crystal; symmetry; system; functional; remark; result; experiment
ordered Mg0.375Zn0.625O; Pm, No. 6; point defect H_i (q = 0), 32 atoms per supercell; GGA-PBE; -; largest host-atom relaxation distance 0.444 Å; -
spinel ZnIn2O4; Fd-3m, No. 227; point defect F_i (q = 0), 28 atoms per supercell; GGA-PBE; doubtful; "total spin moment per cell 0.358 μB; largest single-site spin moment (m_max) 0.054 μB"; -
PbSe; Cmcm, No. 63; 2D slab, 3-layer-thick film; GGA-PBE; -; ionisation energy 4.41 eV; -
4H-PbI2; P63mc; sheet, 3 layers; DFT-LDA; -; electron affinity (EA) 3.93 eV; -
FePt2Ni; Pmmm, No. 47; -; PET-OMat-S (machine-learned potential); -; compression modulus 192 GPa; -
ScAu2; I4/mmm; (100) surface, 5.3 Å film; GGA-PBEsol; -; "average nearest-neighbour interatomic distance 2.792 Å; vertical distance between the film's topmost and bottommost nuclei 3.386 Å; minimum atomic pair distance r_min 2.788 Å"; -
fluorite-type LuH2; Fm-3m; (111) surface, 14.5 Å film; PET-OMat-S (machine-learned potential); -; surface energy 0.87 J/m2; -
ordered Sn0.5Si0.5O2; C222_1, No. 20; -; GGA-PBEsol; -; ΔEf -2.08 eV per atom; -
CaAg; Cmcm, No. 63; -; r²SCAN; -; volume 26.9 Å³ per atom; volume = 27.22 Å³/atom (diffraction)
Hg3ZnSe2Te2; P1; -; r2SCAN0+D4; -; "calculated width of the largest electronic gap close to EF 1.017 eV; calculated HOMO-LUMO gap 1.017 eV"; -
θ-Al2Cu; -; -; DFT-LDA; -; DOS near EF (about ±0.2 eV) 0.334 states/eV per atom; -
HfSSe; P3m1, No. 156; 2D slab, 1 layer thick; HSE06@PBE; -; calculated E_gap 1.54 eV; -
InAl2; P-3m1; (10-10) surface, 15.9 Å film; PBE+D3(BJ); -; DOS near EF (about ±0.2 eV) 0.448 states/eV per atom; -
trigonal Mg3Bi2 (11-20) surface; -; d_slab = 9.4 Å; GGA-PBE; -; "average nearest-neighbour interatomic distance 2.938 Å; vertical distance between the film's topmost and bottommost nuclei 7.816 Å; minimum atomic pair distance r_min 2.899 Å"; -
WRuO4; Cmmm; -; GGA-PBEsol; -; lowest zone-center optical phonon frequency (negative if imaginary) 132.3 cm^-1; -
Au (111) surface; -; d_slab = 4.7 Å; GGA-PBEsol; -; "average nearest-neighbour interatomic distance 2.886 Å; vertical distance between the film's topmost and bottommost nuclei 2.453 Å; minimum atomic pair distance r_min 2.886 Å"; -